ZrNbO4 (C2/m) | DFT-r2SCAN | V/N 12 A^3/atom
CrFeAl10 (P312) | DFT-r2SCAN | V/N 15 A^3/atom
KNbSe2 (R3m) | r2SCAN+rVV10 | V/N 23 A^3/atom [expt.: KNbSe2 (P63/mmc): volume = 22.34 Å³/atom (diffraction)]
ScHf5Nb2Mn11 (Pm) | DFT-r2SCAN | V/N 16 A^3/atom
BaPdSc2O6 (P63/mcm) | r2SCAN+rVV10 | V/N 16 A^3/atom
hexagonal Fe₃Sb₂ (P6₃/mmc) | r2SCAN+rVV10 | V/N 17 A^3/atom
Al2SnSi2 (Pmma), no spin | DFT-r2SCAN | V/N 21 A^3/atom
triclinic NiW₂O₇ (P1) | r2SCAN+U+rVV10 | V/N 13 A^3/atom
orthorhombic Y₇Ge (Cmcm) | DFT-r2SCAN | V/N 31 A^3/atom
triclinic CaTiP₂O₆ (P1̄) | r2SCAN+U | V/N 13 A^3/atom
rhombohedral HfTiSe₃ (R3̄) | r2SCAN+rVV10 | V/N 22 A^3/atom
cubic Ti₃WN₆ (Ia3̄) | DFT-r2SCAN | V/N 11 A^3/atom
rhombohedral Pt₃B₂ (R3̄c) | DFT-r2SCAN | V/N 12 A^3/atom
monoclinic LuScMn₂Si₂ (P2₁/c) | DFT-r2SCAN | V/N 17 A^3/atom
trigonal CuMgMnPtSe₄ (P3m1) | r2SCAN+rVV10 | V/N 19 A^3/atom
monoclinic LaSc₂Ge₃ (C2/c) | DFT-r2SCAN | V/N 23 A^3/atom